{"formula": "RuRh3", "sg": "Imm2, #44", "xc": "GGA-PBE", "mean density of states in a window of roughly ±0.4 eV centred on E_F [states/eV per atom]": 1.433, "ħω_p (directional average) [eV]": 6.746, "product of resistivity and electron mean free path, averaged over directions [10⁻¹⁶ Ω m²]": 4.751, "enthalpy of mixing ΔH_mix with respect to pure P63/mmc ruthenium and P63/mmc rhodium [meV/atom]": 9.301}
{"formula": "NaHS", "sg": "P21/m, #11", "case": "neutral interstitial H (H_i), 36-atom cell", "xc": "WC", "total spin magnetic moment of the cell [μ_B]": 1, "largest local magnetic moment (spin contribution) [μ_B]": 0.394}
{"formula": "Si2AsP3O14", "sg": "P1, #1", "xc": "HSE", "calculated band-gap energy [eV]": 5.83}
{"formula": "monoclinic InGaO3", "sg": "C2/m, #12", "case": "(001) surface, 11.8 Å film", "xc": "GGA-PBEsol", "specific surface energy [J m-2]": 1.43}
{"formula": "PbSnO2", "sg": "P4mm, #99", "xc": "rev-vdW-DF2", "electron band mass [m_0]": 0.29}
{"formula": "CdZnS2", "sg": "P3m1, #156", "case": "(11-20) surface, 3.9 Å film", "xc": "PBE+D4", "calculated band-gap energy [eV]": 2.76}
{"formula": "zinc blende SnC", "case": "(110) surface, 3.6 Å film, hydrogen-capped", "xc": "GGA-PBEsol", "electron affinity (EA) [eV]": 2.05}
{"formula": "AgRu", "sg": "P-6m2, #187", "case": "(11-20) surface, 5.4 Å film", "xc": "RPBE", "remark": "doubtful: it includes the strain energy of another functional's geometry", "specific surface energy [J m-2]": 1.14}
{"formula": "Cd3Mn2ZnO6", "sg": "Cm, #8", "xc": "PET-OMat-S (machine-learned potential)", "volume per atom [Å^3/atom]": 15.2}
{"formula": "Al2AsSb", "sg": "P3m1, #156", "xc": "GGA-PBEsol", "lattice parameter a [angstrom]": 4.171, "cell parameter along the c axis [angstrom]": 20.64}
{"formula": "CsGaSe3", "sg": "P21/c, #14", "xc": "PET-OMAD-S (machine-learned potential)", "volume per atom [Å^3/atom]": 31.3, "expt.": "volume 32.34 Å³/atom (diffraction)"}
{"formula": "ScZnInO4", "sg": "R3m", "case": "(11-20) surface, 8.6 Å film", "xc": "GGA-PBE", "electron affinity (EA) [eV]": 3.66}
{"formula": "theta-Al2O3", "sg": "C2/m, #12", "case": "(001) surface, 5.5 Å film", "xc": "GGA-PBEsol", "electron affinity (EA) [eV]": 3.58, "expt.": "Al2O3 (phase not stated): electron affinity 1.35 eV"}
{"formula": "WTiIr2O8", "sg": "Immm, #71", "xc": "GGA-PBE", "mean density of states in a window of roughly ±0.4 eV centred on E_F [states/eV per atom]": 0.335}
{"formula": "CdPd7Si4", "sg": "P1, #1", "case": "close pair", "xc": "GGA-PBE", "remark": "doubtful: it includes the strain energy of another functional's geometry", "pair interaction energy E_int (negative values indicate attraction) [eV]": -0.761}
{"formula": "Nowotny–Juza LiCdAs", "case": "(110) surface, 6.7 Å film", "xc": "PET-MAD-S 1.6 (machine-learned potential)", "specific surface energy [J m-2]": 0.62}